DFT results

Compound; Symmetry; System; Theory; Result; observed
Zr3Cd; P4/mmm; -; r2SCAN+rVV10; "calculated density 7.18 g/cm^3; cohesive energy of the solid 4.90 eV atom⁻¹; N(EF) 0.899 per eV per atom"; -
Rh2O3(II)-type alumina; -; -; DFT-PBE; calculated lowest direct bandgap 5.31 eV; Al2O3 (α, R-3c): band gap = 8.7 eV (single crystal)
rubidium cobalt selenide (Rb2CoSe2); Ibam; -; r2SCAN+rVV10; calculated lowest direct bandgap 1.58 eV; -
double perovskite La2ZnIrO6; -; -; DFT (r2SCAN); "calculated density 8.32 g/cm^3; decomposition energy (negative if stable) 12 meV/atom; cohesive energy of the solid 5.83 eV atom⁻¹"; -
mercury sulfide; R3m; -; DFT-PBE; volume per atom 26 A^3/atom; HgS (F-43m): volume = 25.05 Å³/atom (diffraction)
potassium sodium nitride (K2NaN); Fm-3m; -; DFT (r2SCAN); formation energy per atom 0.7 eV atom⁻¹; -
manganese nickel copper antimonide (Mn5Ni6Cu4Sb5); I-4; -; DFT (r2SCAN); formation energy per atom -0.1 eV atom⁻¹; -
lanthanum rhenium oxide (La5Re2O11); P1; -; DFT (r2SCAN); volume per atom 16 A^3/atom; -
cesium titanium chloride (CsTiCl4); P4/mmm; -; r2SCAN linear response; "energy width of the spin-wave dispersion from a linear-response (LR) calculation 71 meV; Weiss temperature from linear-response exchange parameters -134 K; linear-response magnon speed 37.2 km s⁻¹"; -
cesium rubidium bromide (Cs4RbBr5); R-3m; gap: HSE06; the Bethe-Salpeter equation (on r2SCAN's bands, from HSE06's gap); excitation energy of the lowest bright exciton (using the HSE06 band gap) 5.08 eV; -
SbBO3; Pc; -; r2SCAN+D4; volume per atom 14 A^3/atom; -
antifluorite lithium oxide; -; -; hybrid DFT (HSE06); calculated lowest direct bandgap 7.16 eV; -
rhombohedral La2NiMnO6; R-3; transition: Curie; PBE+U linear response, mean field; MFA Curie temperature from linear-response Jij 455 K; -
Tl2CdF4; Pnnm; -; DFT (r2SCAN); "calculated density 7.15 g/cm^3; cohesive energy of the solid 3.36 eV atom⁻¹"; -
vanadium rhenium chloride (VReCl6); R3; -; r2SCAN+U; "calculated density 3.80 g/cm^3; decomposition energy (negative if stable) 18 meV/atom"; -
Ti6PbBi intermetallic; F4_132; -; DFT (r2SCAN); magnetization M 0.7 μB per atom; -
LiFeO2; Pnnm; -; r2SCAN+U; decomposition energy (negative if stable) 78 meV/atom; -
lithium zinc silicide (Li2ZnSi); F-43m; -; DFT-PBE; calculated lowest direct bandgap 1.30 eV; -
lithium titanium oxide (LiTiO2); I4_1/amd; -; DFT (r2SCAN); "highest magnetic moment on any atom 0.29 μ_B; magnetic polarization J 0.00 T; abs((N_↑ − N_↓)/(N_↑ + N_↓)) at EF 0.0 %; energetic preference for ferromagnetism over the lowest-lying alternative ordering -5 meV per magnetic atom"; -
Sr2Ca2Mn3O9; Imm2; -; DFT (r2SCAN); calculated lowest direct bandgap 1.25 eV; -
NaPt4Ga2; P42/mnm; -; DFT (r2SCAN); "calculated density 13.15 g/cm^3; cohesive energy of the solid 4.79 eV atom⁻¹; N(EF) 0.28 per eV per atom"; -
potassium nickel aluminum fluoride (K2NiAlF6); I4/mmm; -; r2SCAN+U; formation energy per atom -3.0 eV atom⁻¹; -
InPaF6; R-3; -; DFT (r2SCAN); calculated band gap Eg 2.3 eV; -
thallium lutetium fluoride (TlLuF6); P2_1/m; -; DFT (r2SCAN); volume per atom 12 A^3/atom; -
thallium lanthanum sulfide (TlLaS2); R-3m; -; HSEsol; "calculated lowest direct bandgap 3.10 eV; calculated density 5.97 g/cm^3; decomposition energy (negative if stable) 13 meV/atom"; -
Gd8O5N4H2; R3m; -; DFT (r2SCAN); formation energy per atom -2.4 eV atom⁻¹; -
lanthanum tungsten nitride (La3W2N7); Fmm2; -; DFT-PBE; formation energy per atom -1.1 eV atom⁻¹; -
K2CeGa6; R-3m; -; DFT (r2SCAN); volume per atom 26 A^3/atom; -
Nb6RhSn intermetallic; F4_132; -; DFT-PBE; "calculated density 8.99 g/cm^3; decomposition energy (negative if stable) 23 meV/atom; cohesive energy of the solid 6.56 eV atom⁻¹; N(EF) 1.12 per eV per atom"; -
ScCoAl5 intermetallic; I4/mmm; -; DFT (r2SCAN); K0 105 GPa; -
CaIn2Bi2 intermetallic; P6_3/mmc; -; r2SCAN+rVV10; volume per atom 34 A^3/atom; -
Mn2GeS4; Pnma; -; DFT (r2SCAN); "highest magnetic moment on any atom 4.34 μ_B; magnetic polarization J 0.00 T; energetic preference for ferromagnetism over the lowest-lying alternative ordering -65 meV per magnetic atom"; ordered moment = 4.7 μB (orthorhombic, for Mn, 4.2 K)